Calculated properties

When K2ClI (P4/mmm) (at 1 GPa) is calculated with optB88-vdW, the calculated VBM–CBM gap is 3.36 eV.
When CuTi (Pm3̄m, #221) (at the lattice parameters of CuZr) is calculated with RPBE, the calculated VBM–CBM gap is 0.00 eV.
We ran DFT (PBEsol) on KLaSiS4 (P21/m) (-1% uniaxial strain along [100]) and found that its conduction-band effective mass is 1.35 mₑ.
We ran DFT (PBE) on Cd₅HgTe₆ (C2/m, #12) (2 GPa) and found that its maximum first-shell bond length around tellurium is 3.096 angstrom and its volumetric change is -6.435 %.
We ran r2SCAN meta-GGA on Ga₃Al₅As₈ (P3m1, #156) (-1.2% biaxial strain parallel to (112̄0)) and found that its atomic volume is 22.5 Å3/atom.
When TaNbC (P3m1, #156) (P3m1-ordered, unlike-pair fraction 17%) is calculated with DFT (PBEsol), the DOS within ~0.4 eV of EF is 0.379 states/eV per atom and the energy relative to the P3m1 ordering with 33% unlike pairs is 0.902 meV per atom.
When VPtS2Se2 (P2/m) is calculated with DFT-LDA (remark: doubtful: it includes the strain energy of another functional's geometry), the formation enthalpy is -0.54 eV per atom.
We ran DFT (PBE) on TiFeO3 (R3c) (+2.4% uniaxial strain along [0001]) and found that its mean strain normal to the load axis is -0.789 %.
When ZnHgSSe (Pmm2) (+3% biaxial strain in the (001) plane, other dimensions held) is calculated with SCAN, the calculated Eg^dir is 0.297 eV.
When Cr₃NiAs₄ (P3̄m1, #164) is calculated with DFT (PBEsol), the formation enthalpy is -0.18 eV per atom.
When ScIn₂AlN₄ (C2/m, #12) is calculated with DFT (PBEsol), the conduction-band effective mass is 0.19 mₑ.
We ran HSE06@PBE on orthorhombic GeSe and found that its calculated VBM–CBM gap is 1.38 eV. In the lab, it shows a band gap of 1.2 eV (optical).
We ran PBE+D3(BJ) on WMo3S8 (P-6m2) (+2% biaxial strain in the (0001) plane) and found that its conduction-band effective mass is 0.62 mₑ.
We ran DFT (PBE) on MnPdPtNi₉ (P4mm, #99) and found that its DOS within ~0.4 eV of EF is 1.316 states/eV per atom, its spin polarisation of the electronic states near the Fermi level is -37.17 % and its max. atomic spin moment ms is 3.058 μB.
We ran optB88-vdW on Sn2S3Te (P3m1) and found that its DOS within ~0.2 eV of EF is 0.277 states/eV per atom.
When Cd₂Hg₃ZnTe₆ (P3m1, #156) (P3m1-ordered, unlike-pair fraction 10%) is calculated with DFT (PBEsol), the atomic volume is 33.4 Å3/atom.